We ran r2SCAN-L on Ba2Ag4CuGe3 (space group P-4m2) and found that its theoretical electronic band gap is 0.0 eV.
When cubic Ca3 O1 Zn1 (space group Pm-3m) (+1% biaxial strain in the (110) plane) is calculated with HISS, the theoretical electronic band gap is 0.0 eV.
We ran HSE06 hybrid DFT on W3CrO12 (space group I4mm) (on the lattice of W3MoO12) and found that its theoretical electronic band gap is 0.5 eV.
Experiment gives Ga0.8Al0.2As (alloy, F-43m) a band gap of 1.7 eV (film, host layers of quantum well solar cell). We ran HSE06@PBE on tetragonal ordered Ga0.8Al0.2As (space group I-4) and found that its theoretical electronic band gap is 1.5 eV.
We ran MN12-SX on NaAlTe2 (space group I-42d) and found that its theoretical electronic band gap is 3.1 eV.
We ran r2SCAN+rVV10 on trigonal Pt1 S3 Se1 Ta1 (space group P3m1) and found that its theoretical electronic band gap is 0.0 eV.
We ran HSE06 hybrid DFT on tetragonal Ga1 Rh6 Ta1 (space group P4/mmm) and found that its theoretical electronic band gap is 0.0 eV.
Measurements on unstrained Se4 Ti3 (C2/m) find a band gap of 0 eV (metallic, no gap). We ran DFT (PBEsol) on monoclinic Se4 Ti3 (space group C2/m) (+1.2% shear strain between [010] and [001]) and found that its theoretical electronic band gap is 0.0 eV.
As measured, Mn1 S2 (Pa-3) has a band gap of 2.0 eV (approximate value quoted from Zhou et al.). We ran DFT-LDA on hexagonal Mn1 S2 (space group P6_3mc) (spins 90° spiral) and found that its theoretical electronic band gap is 0.0 eV.
When trigonal Ge2 O6 Ti1 (space group P-31m) is calculated with RS-DDH, the theoretical electronic band gap is 3.8 eV.
When tetragonal Br2 Cl4 Rb2 S1 (space group I4/mmm) is calculated with RS-DDH, the theoretical electronic band gap is 3.3 eV.
We ran PBE0 on monoclinic S5 Se5 Sn3 Ti2 (space group Cm) and found that its theoretical electronic band gap is 1.5 eV.
When monoclinic As2 Ga1 In5 Sb4 (space group Pm) (-0.5% uniaxial strain along [010]) is calculated with HSE06 hybrid DFT, the theoretical electronic band gap is 0.0 eV.
When RuRhCo2Al4 (space group I4/mmm) (-0.75% biaxial strain in the (001) plane) is calculated with r2SCAN meta-GGA, the theoretical electronic band gap is 0.0 eV.
When orthorhombic Ge3 Pb1 Si2 (space group F222) is calculated with HSE06 hybrid DFT, the theoretical electronic band gap is 0.4 eV.
When tetragonal Na1 Nb1 O6 W1 (space group P-42_1m) is calculated with HSE06 hybrid DFT, the theoretical electronic band gap is 3.9 eV.
When triclinic C14H4S12 (space group P-1) is calculated with GW (G₀W₀@r2SCAN), the theoretical electronic band gap is 2.7 eV.
We ran r2SCAN meta-GGA on hexagonal Ni1 Si1 Zr1 (space group P6_3mc) and found that its theoretical electronic band gap is 0.0 eV.
We ran DFT (PBEsol) on monoclinic As6 La1 Y5 (space group C2/m) and found that its theoretical electronic band gap is 0.0 eV.
When orthorhombic Cr2 Ni1 Sn3 (space group Cmmm) is calculated with DFT (PBEsol), the theoretical electronic band gap is 0.0 eV.
When orthorhombic Fe3 Ni1 Pd2 (space group Imma) is calculated with r2SCAN+rVV10, the theoretical electronic band gap is 0.0 eV.
We ran HISS on orthorhombic Au5 Fe1 Mn1 Pt1 (space group Pmm2) and found that its theoretical electronic band gap is 0.0 eV.
We ran HSE06 hybrid DFT on cubic Ca2 O7 Ta2 (space group Fd-3m) (-1.6% uniaxial strain along [111]) and found that its theoretical electronic band gap is 3.7 eV.
When tetragonal ordered PbHf0.5Ti0.5O3 (space group P4/mmm) (P4/mmm order with 67% unlike pairs) is calculated with HSE06 hybrid DFT, the theoretical electronic band gap is 3.4 eV.
When Si5Ge3Sn2 (space group Cm) is calculated with DFT (PBEsol) (remark: doubtful: the gap is so narrow that the bands may be crossed or inverted), the theoretical electronic band gap is 0.0 eV.
We ran DSH on monoclinic Ba1 O7 Sn2 Zr1 (space group C2) and found that its theoretical electronic band gap is 5.5 eV.
We ran PBEsol+DMFT on monoclinic Mn1 Ru1 Si2 (space group P2_1) and found that its theoretical electronic band gap is 0.0 eV.
When orthorhombic Fe6 Mn1 Pt1 (space group Pmm2) (on the lattice of MnFe6Ni) is calculated with r2SCAN meta-GGA, the theoretical electronic band gap is 0.0 eV.
We ran HISS on tetragonal B1 Pt1 (space group I4_1/amd) and found that its theoretical electronic band gap is 0.0 eV.
We ran evGW0@r2SCAN on rhombohedral Cr1 F6 Sb1 (space group R-3) (on the lattice of MoSbF6) and found that its theoretical electronic band gap is 6.0 eV.
We ran BEEF-vdW on orthorhombic Cd3 Mn1 Pt4 (space group Pmmm) and found that its theoretical electronic band gap is 0.0 eV.
We ran DFT-LDA on tetragonal Ga2 In1 (space group I4/mmm) (+2% uniaxial strain along [100]) and found that its theoretical electronic band gap is 0.0 eV.